Calculated properties

At the r²SCAN+U+rVV10 level, Bi2NiO5 [P-1] (remark: the magnetic order is undecided) shows a magnetic moment per atom of 0.06 μ_B/atom.

At the r²SCAN+rVV10 level, HfNb2O7 [C2/c] shows a mass density of 6.52 g cm⁻³ and a cohesive energy of 7.21 eV per atom.

According to r2SCAN, P3N5 [Pna21] has a bulk modulus K of 90 GPa. Experiment gives P3N5 (Imm2) a bulk modulus of 116 GPa (powder, synchrotron XRD in a diamond anvil cell to 32.6 GPa).

At the r²SCAN+rVV10 level, YBiIrO5 [P2_1/c] shows an E_f of -1.92 eV per atom.

According to r2SCAN, Y2MgPdO5 [P21] has an E_f of -2.86 eV per atom.

At the r²SCAN+rVV10 level, AsTeF [Cmc2_1] shows an E_f of -0.90 eV per atom.

At the r²SCAN+DMFT at 600 K with a fixed double counting, paramagnetic level, Co4Si7 [R-3m] (double counting: fixed, bands: r2scan, kelvin: 600) shows a DMFT bandgap E_g in the PM phase of 0.0 eV, a mass enhancement m*/m from DFT+DMFT of 1.12, a γ_DMFT per f.u. of 6.0 mJ/(mol K²), a DMFT long-time local moment along one axis in the paramagnetic state, maximum over sites of 0.04 Bohr magnetons and a largest instantaneous local magnetic moment along one axis from DMFT of 1.25 Bohr magnetons.

According to r2SCAN, β-NaFeO2-type magnesium tin nitride has a modulus of rigidity of 67 GPa and a Young's modulus E of 171 GPa.

According to r²SCAN+rVV10, molybdenite (molybdenum disulfide) [P6_3/mmc] has a modulus of rigidity of 40 GPa and a Young's modulus E of 97 GPa. Experiment gives it a Young's modulus of 200 GPa (bulk, approximate).

At the r²SCAN+U level, Fe3ScO6 [C2/c] shows a largest atom-resolved magnetic moment of 3.93 Bohr magnetons, a spontaneous magnetization of 0.00 T and a FM stabilisation energy against the most favourable competing order of -220 meV per magnetic atom.

At the r2SCAN level, CuAl3O6 [R-3] (remark: the magnetic order is undecided) shows a magnetic moment per atom of 0.20 μ_B/atom.

At the r2SCAN level, TiP2S6 [Fdd2] shows a mass density of 2.12 g cm⁻³, an E_hull (compound itself excluded from the hull) of -46 meV per atom and a cohesive energy of 3.94 eV per atom.

At the r2SCAN level, Rb2FeAl3 [P-1] shows a magnetic moment per atom of 0.00 μ_B/atom.

At the r²SCAN+rVV10 level, Bi2Zn2Mn3In4Te8 [Pmm2] shows a net magnetization μ₀M with unconstrained spin directions of 0.02 T and an E_FM − E_min (minimum over collinear and non-collinear orders) of 74 meV per magnetic atom.

According to r²SCAN+rVV10, manganese disulfide [Pnnm] (non-spin-polarized) has a V/N of 13.6 Å³/atom. Experimentally, MnS2 (Pa-3) has a volume of 18.76 Å³/atom (diffraction).

At the r²SCAN+DMFT at 600 K with no U on the anions and a fixed double counting, paramagnetic level, Co3MoN4 [P-43m] (double counting: fixed, bands: r2scan, kelvin: 600) shows a DMFT bandgap E_g in the PM phase of 0.0 eV, a DMFT long-time local moment along one axis in the paramagnetic state, maximum over sites of 0.49 Bohr magnetons and a largest instantaneous local magnetic moment along one axis from DMFT of 1.70 Bohr magnetons.